PET-OMAD-S (machine-learned potential) gives the sodium gold selenide NaAuSe₂ [P2₁/c] a volume of 23.8 Å^3/atom. In the lab, NaAuSe2 (P21/c) shows a volume of 23.74 Å³/atom (diffraction).

DFT (r2SCAN) gives Zr substituting for Eu in EuCuOSe [P4/nmm] (1 in 8) a density of states within about 0.4 eV of the Fermi energy of 0.618 states/eV per atom, a spin polarization near the Fermi level of 70.93 %, a net spin magnetic moment per cell of 43.57 Bohr magnetons and a largest local magnetic moment (spin contribution) of 6.119 Bohr magnetons.

DFT (r2SCAN) gives neutral interstitial H (Hᵢ) in intermetallic Cu₄Al₃ [R3̄] (28-atom supercell) a density of states within about 0.4 eV of the Fermi energy of 0.199 states/eV per atom.

rVV10 gives the (101̄0) facet of cesium potassium iodide Cs₂KI₃ [P3̄m1] (13.6 Å slab) (remark: doubtful: it includes the strain energy of another functional's geometry) a γ_surf of 0.29 J m-2.

MS-PBEl gives the (110) facet of intermetallic V₂CoPd [P4/mmm] (3.7 Å slab) a density of states within about 0.2 eV of the Fermi energy of 1.431 states/eV per atom.

LAK gives a neutral Hf-on-Pt antisite (HfPt) in hafnium platinum silicide HfPtSi₂ [Pmn2₁] (32-atom supercell) a density of states within about 0.4 eV of the Fermi energy of 0.306 states/eV per atom.

hybrid DFT (HSE06) predicts that the (010) facet of intermetallic Sr₂CaAu [Pnma] (20.6 Å slab) has a calculated band gap E_g of 0.00 eV.

rev-vdW-DF2 predicts that the (010) surface of ZrPd2Si2 [Cmc21] (5.6 Å film) (remark: doubtful: it includes the strain energy of another functional's geometry) has a γ_surf of 2.07 J m-2.

DFT (r2SCAN) predicts that the (010) surface of Cd2SSe [Pmmn] (11.0 Å film) has a mean distance to the closest neighbouring atom of 2.714 angstrom, a film thickness t from the outermost nuclear positions of 8.646 angstrom and a shortest interatomic distance of 2.641 angstrom.

vdW-DF-cx predicts that the (101̄0) facet of scandium telluride Sc₂Te₃ [R3̄] (8.1 Å slab) has a CBM depth below vacuum of 4.51 eV.

DFT-LDA predicts that the (110) facet of ordered SrMg₀.₅Zn₀.₅ [P4/mmm] (11.0 Å slab) has a WF of 2.82 eV.

hybrid DFT (HSE06) gives a neutral Sb-on-Sc antisite (SbSc) (next to 6 Sb) in Sc₃Sb₂S [P3̄m1] (24-atom simulation cell, with respect to the elemental phases) (remark: doubtful: it includes the strain energy of another functional's geometry) a formation enthalpy of 3.57 eV.

HSE06+D3(BJ) predicts that a freestanding sheet of W₄MoS₆Te₄ [Cm] (2-layer stack) (remark: doubtful) has a CBM depth below vacuum of 3.34 eV.

HISS predicts that the (110) surface of NbMo2 [I4/mmm] (6.7 Å film) has a density of states within about 0.2 eV of the Fermi energy of 0.774 states/eV per atom.

hybrid DFT (HSE06) gives the (100) facet of intermetallic Nb₃Rh₇ [C2/m] (20.6 Å slab) a density of states within about 0.2 eV of the Fermi energy of 0.506 states/eV per atom.

SOGGA gives a neutral Cu-on-In antisite (CuIn) (4-fold site) in intermetallic Cu₃In₇ [Im3̄m] (40-atom supercell, Cu-rich conditions) (remark: doubtful: it includes the strain energy of another functional's geometry) a formation enthalpy of 0.87 eV.

DFT (PBEsol) gives substitutional Cr on the Mo site (CrMo) (site 2 of 2) in titanium molybdenum carbide TiMoC [R3m] (substitution level 1/8) a substitution energy of 0.36 eV.

MACE-MPA-0 (machine-learned potential) gives the (10-10) surface of Nb2Co3Al [P63/mmc] (12.6 Å film) a γ_surf of 2.49 J m-2.

DFT (r2SCAN) gives WTa2Nb4 [C2/m] a density of 12.32 g cm⁻³, a mean distance to the closest neighbouring atom of 2.793 angstrom, a length of lattice vector a of 18.76 angstrom, a b lattice parameter of 4.646 angstrom, a cell length c of 2.853 angstrom and a ∠(a, c) of the conventional cell of 96.10 degrees.

DFT (PBEsol) gives the (001) facet of intermetallic YCo₂In [Pmma] (7.1 Å slab) a mean distance to the closest neighbouring atom of 2.508 angstrom, a film thickness t from the outermost nuclear positions of 4.858 angstrom and a shortest interatomic distance of 2.381 angstrom.

DFT-LDA gives substitutional Br on the O site (BrO) (4-fold site) in fergusonite YNbO₄ [C2/c] (substitution level 1/16) a net spin magnetic moment per cell of 1 Bohr magnetons and a largest local magnetic moment (spin contribution) of 0.507 Bohr magnetons.

hybrid DFT (HSE06) predicts that a (112̄0)-oriented film of tantalum vanadium carbide Ta₂VC₂ (thickness: approx. 9 Å, indexing: ordered cell) has a density of states within about 0.2 eV of the Fermi energy of 0.450 states/eV per atom.

DFT (PBEsol) gives PNO [P3₂] a calculated largest E_g near the Fermi energy of 5.342 eV and a calculated E_LUMO − E_HOMO of 5.342 eV.

DFT (r2SCAN) gives C40 VSi₂ a ΔE_f of -0.46 eV/atom. Experiment gives VSi2 (P6422) a formation enthalpy of -125.6 kJ/mol (hexagonal).